DFT results

Ga2AlSb3 (space group I-4m2) / GLLB-SC / effective mass of electrons: 0.05 mₑ
rock-salt columbium carbide (space group Fm-3m, No. 225), biaxial ε_∥ = -0.8%, (001) plane / MEAM (force field) / volume per atom: 12 Å³/atom; vs measured: unstrained NbC (Fm-3m): volume = 11.16 Å³/atom (diffraction)
tetragonal silicon(IV) sulfide (space group I-42d, No. 122), biaxial ε_∥ = -1.5%, (001) plane / GW (G0W0 from PBE) / computed energy gap: 4.2 eV
wurtzite mercury(II) sulfide / DFT (PBEsol) / arithmetic mean of the Voigt and Reuss shear moduli: 15.77 GPa / Young's modulus (Voigt–Reuss–Hill average): 43.47 GPa / E − E_ZB: 2.75 meV per atom / ν_VRH: 0.379 / isotropic aggregate V_P: 3.266 km/s / speed of sound (shear waves, polycrystal): 1.444 km/s; vs measured: HgS (cinnabar, P3121): longitudinal speed of sound = 2.4 km/s, transverse speed of sound = 1.27 km/s